First-principles data

Experimentally, YPb2 (phase not stated) has a formation enthalpy of -111.7 kJ/mol (direct isoperibol calorimetry). BEEF-vdW predicts that YPb2 (Cmcm) has a formation energy from the elements of -0.34 eV/atom. r2SCAN predicts that Ga8Pb (I4/mmm) has a formation energy from the elements of 0.17 eV/atom. r2SCAN gives LuNbO4 (I41/amd) a formation energy from the elements of -3.35 eV/atom. PET-OMat-S (machine-learned potential) gives CdCo2GaIr2Ti2 (P-4m2) a formation energy from the elements of -0.45 eV/atom. PBEsol+D3(BJ) predicts that Ba2BrLiO6 (Fm-3m) has a formation energy from the elements of -1.62 eV/atom. WC predicts that AsGaIn2P2 (Imm2) has a formation energy from the elements of -0.23 eV/atom. PET-MAD-S 1.6 (machine-learned potential) predicts that Bi2Ga3P (P4/mmm) has a formation energy from the elements of 0.27 eV/atom. LDA gives GaPdV (P6_3/mmc) (remark: not the ground state; doubtful) a formation energy from the elements of -0.37 eV/atom. r2SCAN-L predicts that Ag8Ti (I4/mmm) has a formation energy from the elements of 0.09 eV/atom. optB86b-vdW gives Co7Ti (Fm-3m) (remark: doubtful: it includes the strain energy of another functional's geometry) a formation energy from the elements of -0.08 eV/atom. BEEF-vdW predicts that Ge4La2Pt3Rh (P-4m2) (remark: doubtful: it includes the strain energy of another functional's geometry) has a formation energy from the elements of -0.90 eV/atom. r2SCAN+rVV10 gives Ag4Al3Cu5 (P3m1) (remark: doubtful: it includes the strain energy of another functional's geometry) a formation energy from the elements of -0.02 eV/atom. PBEsol gives Ge4Ir3Zr (Pm) a formation energy from the elements of -0.40 eV/atom. BEEF-vdW predicts that Ag13In3 (Amm2) has a formation energy from the elements of -0.01 eV/atom. SevenNet-l3i5 (machine-learned potential) predicts that AsCl6Li2Rb (R-3) has a formation energy from the elements of -1.43 eV/atom. r2SCAN predicts that HgPbSeTe (P2/m) has a formation energy from the elements of -0.29 eV/atom. RPA@r2SCAN gives Pb4S2SeTe (I-42m) a formation energy from the elements of -0.31 eV/atom. Measurements on LiAlO2 (P41212) find a formation enthalpy of -1188 kJ/mol (298.15 K, isoperibol solution calorimetry). MACE-MPA-0 (machine-learned potential) gives LiAlO2 (Cm) a formation energy from the elements of -2.75 eV/atom. HSE06 predicts that Cu2Te3Zr (Imm2) has a formation energy from the elements of -0.46 eV/atom. PET-OMat-S (machine-learned potential) gives BaCd2Rb2Se4 (C2/m) a formation energy from the elements of -1.15 eV/atom. r2SCAN predicts that Hg6SSeTe4 (P3m1) (remark: doubtful) has a formation energy from the elements of -0.17 eV/atom. RPA@r2SCAN predicts that AuPd2V (P4/mmm) has a formation energy from the elements of -0.23 eV/atom. MACE-MPA-0 (machine-learned potential) predicts that W2V2STe7 (P3m1) (remark: doubtful: it includes the strain energy of another functional's geometry) has a formation energy from the elements of -0.26 eV/atom. PBEsol gives CoFe4Mn2Ni5 (Pmm2) a formation energy from the elements of 0.00 eV/atom. r2SCAN+D4 gives BaO3Sr2 (C2/c) a formation energy from the elements of -2.92 eV/atom. AM05 predicts that As2AuK4Rb (R-3m) (remark: doubtful: it includes the strain energy of another functional's geometry) has a formation energy from the elements of -0.45 eV/atom. PBEsol gives Ti3RhCo4Ir4 (P2/m) a formation energy from the elements of -0.53 eV/atom. MACE-MPA-0 (machine-learned potential) gives HfNbO6Pb2 (P4/mmm) a formation energy from the elements of -2.39 eV/atom. r2SCAN+SOC predicts that Nb3Ta2W3 (Immm) has a formation energy from the elements of -0.02 eV/atom. r2SCAN+D3(BJ) predicts that Mg2N (R-3m) has a formation energy from the elements of -0.65 eV/atom. SevenNet-0 (machine-learned potential) predicts that Ga2HgRhSr (P4/mmm) has a formation energy from the elements of -0.39 eV/atom. HSE06 gives RhTa (Pmma) a formation energy from the elements of -0.61 eV/atom.